Computed values

When FeNiB2 (Pmc21) (+1.5% biaxial strain in the (001) plane) is calculated with revPBE (remark: doubtful), the electronic DOS in a window of about ±0.2 eV centered on the Fermi energy is 0.175 states/eV per atom.

When Ba3ZrTi2O9 (P4mm) (-1.2% biaxial strain in the (001) plane) is calculated with PBEsol, the strain energy per atom is 3.322 meV per atom and the average in-plane stress (tensile positive) is -3.081 GPa.

We ran SevenNet-l3i5 (machine-learned potential) on CuNiP (P-62m) (remark: doubtful: it relaxed to a cell whose proportions differ from the given one's by over 8%) and found that its formation energy per atom is -0.18 eV atom⁻¹.

We ran PBEsol on RbVCl3 (P63/mmc) (remark: doubtful: the run may have ended in a false, metastable or unconverged electronic or spin state) and found that its V/N is 23.6 Å3/atom. Measurements on it find a volume of 25.77 Å³/atom (diffraction).

When B2NP (P3m1) is calculated with r2SCAN+D3(BJ), the lattice parameter a is 2.706 angstrom, the lattice parameter c is 18.95 angstrom, the density is 2.761 g/cm³, the avg. NN distance rNN is 1.683 angstrom, the shortest center-to-vertex distance in the P coordination polyhedron is 1.803 angstrom and the d_max from P to its first coordination shell is 1.921 angstrom.

We ran PBE on HfGe3O8 (Amm2) (remark: doubtful: it includes the strain energy of another functional's geometry) and found that its formation energy per atom is -1.89 eV atom⁻¹.

When Al4P3As (Cm) (-3.6% uniaxial strain along [010], other dimensions held) is calculated with revPBE, the calculated minimum vertical band gap is 1.426 eV.

We ran r2SCAN on PtSi (F-43m) and found that its V/N is 19.6 Å3/atom. Measurements on PtSi (Pnma) find a volume of 14.95 Å³/atom (diffraction).

When CsAlSTe (Pmm2) is calculated with r2SCAN, the density is 3.718 g/cm³, the avg. NN distance rNN is 2.664 angstrom, the lattice parameter a is 3.925 angstrom, the b lattice parameter is 4.290 angstrom, the lattice parameter c is 8.477 angstrom and the average distance from the Cs site to its 4 nearest neighbors is 3.518 angstrom.

We ran PBE on CuPt-ordered InGaSb2 (R3m) and found that its V/N is 33.8 Å3/atom.

We ran HSE06@PBE on a 2D slab of GaS (+1% uniaxial strain in its plane, at right angles to a shortest lattice vector) and found that its calculated energy gap is 3.13 eV.

We ran HSE06 on Ba2TiRuO6 (Fm-3m) (started as I4/m) and found that its calculated energy gap is 0.00 eV.

We ran PBEsol on Sr2ZrHfO6 (P4/mmm) (at 16 GPa) and found that its me* is 0.45 m0.

When Cd2In3GaO8 (R-3m) is calculated with MACE-MPA-0 (machine-learned potential), the lowest zone-center optical phonon frequency (negative if imaginary) is 82.59 cm⁻¹.

When Mo3Pt (Pm-3m) is calculated with SCAN, the calculated energy gap is 0.00 eV. When Mo3Pt (A15, Pm-3n) is measured, the band gap is 0 eV (a metal, no gap).

We ran PBE on Y2Sc2AlN5 (R3m) (remark: doubtful: it includes the strain energy of another functional's geometry) and found that its formation energy per atom is -1.63 eV atom⁻¹.

When InGa3Te2Se2 (P3m1) (-2.4% biaxial strain in the (0001) plane, other dimensions held) is calculated with PBE+D4, the strain energy per atom is 10.29 meV per atom and the average in-plane stress (tensile positive) is -2.561 GPa.

When Mg2Cd2Se3Te (Cm) is calculated with revPBE, the calculated energy gap is 1.10 eV.

When ScAlO3 (R32) (at 4 GPa) is calculated with revPBE, the V/N is 10.2 Å3/atom. When ScAlO3 (Pnma) at ambient pressure is measured, the volume is 9.30 Å³/atom (293 K, diffraction).

When Ag2HfWO6 (C2) is calculated with PET-OMat-S (machine-learned potential), the Voigt–Reuss–Hill shear modulus is 15.74 GPa, the VRH Young's modulus is 43.35 GPa, the Hill-averaged Poisson ratio is 0.378, the longitudinal wave velocity of the polycrystalline aggregate is 3.472 km/s, the polycrystalline transverse sound velocity is 1.540 km/s and the θD^el is 201.8 K.

When ZrMoSe2Te2 (P3m1) (on the lattice of WMoSe2Te2) is calculated with PBE+D3(BJ), the calculated energy gap is 0.00 eV.

We ran PBEsol on BaCdAsF (P4/nmm) (+1% uniaxial strain along [001]) and found that its V/N is 22.7 Å3/atom.

We ran PBE on Re2MoO9 (Cmmm) and found that its formation energy per atom is -1.67 eV atom⁻¹.

When AlBNAs (R3m) is calculated with PET-OMat-S (machine-learned potential) (remark: without LO-TO splitting), the ω_max(Γ) is 833 cm⁻¹.